First-principles data

LDA run on CdNiO2 (space group P3m1), (11-20) slab, 8.1 Å thick layer finished: mean nearest-neighbour distance = 1.912 Å, z_max − z_min of the slab's atomic positions = 7.080 Å, shortest interatomic distance = 1.785 Å
HSE06@PBE run on ZrS2 (space group P63mc), 2D slab, number of layers: 3 (remark: doubtful) finished: EA = 4.88 eV
GGA-PBEsol run on otavite (CdCO3) (space group R-3c), boron incorporated on the carbon sublattice (BC), dopant: B, 25% (remark: doubtful) finished: total magnetic moment per cell = 0.437 μB, maximum site-projected spin moment = 0.140 μB
r2SCAN+SOC run on Pt3CuAl4 (space group R3) (remark: doubtful) finished: density of states within about 0.4 eV of the Fermi energy = 0.216 states/eV per atom
GGA-PBEsol run on CuPt-ordered Ga2PAs, (11-20) slab, 5.9 Å thick layer finished: EA = 4.98 eV
revPBE run on InSn (space group P63/mmc), (10-10) slab, 15.9 Å thick layer finished: density of states within about 0.2 eV of the Fermi energy = 0.560 states/eV per atom
GGA-PBEsol run on soda niter (NaNO3), magnesium incorporated on the sodium sublattice (MgNa), 1 out of 8 finished: unit-cell edge length a = 5.021 Å, lattice parameter c = 16.44 Å, average bond length at the dopant site (6 nearest neighbors) = 2.112 Å, change in average atomic volume = -3.582 %
HSE03 run on GeSc2Se2Te2 (space group Imm2), (1 0 0) slab, 5.7 Å thick layer finished: ionization potential (IP) = 4.96 eV
PBE+D3 run on tetragonal SiS2, (1 1 0) slab, 7.6 Å thick layer finished: ionization potential (IP) = 6.75 eV
GGA-PBE run on K, (001)-oriented film, around 8 Å in thickness finished: work function Φ = 2.16 eV
GGA-PBEsol run on SnBiSbTe4, neutral missing tin atom (VSn) in a sheet, supercell of 28 atoms (remark: doubtful: the moment doesn't fit the electron count, so bands are partly filled on this k-mesh) finished: total magnetic moment per cell = 0.983 μB, maximum site-projected spin moment = 0.036 μB
r²SCAN run on Y2BiO2 (space group I4/mmm), (101) surface, 7.4 Å film finished: density of states within about 0.2 eV of the Fermi energy = 0.222 states/eV per atom
r²SCAN run on m-HfO2 finished: average volume per atom = 11.5 Å³/atom; vs experimental value: volume 11.53 Å³/atom (diffraction)
optB88-vdW run on 24H-CdI2 finished: average volume per atom = 37.6 Å³/atom; vs experimental value: volume 35.45 Å³/atom (diffraction)
PET-OMat-S (machine-learned potential) run on ScIn3O6 (space group R3), calcium incorporated on the scandium sublattice (CaSc), 1 out of 4 finished: ΔE_sub = 2.96 eV
GGA-PBE run on Nb2Se3 (space group P21/m), (0 1 0) slab, 3.4 Å thick layer finished: mean nearest-neighbour distance = 2.523 Å, z_max − z_min of the slab's atomic positions = 3.227 Å, shortest interatomic distance = 2.488 Å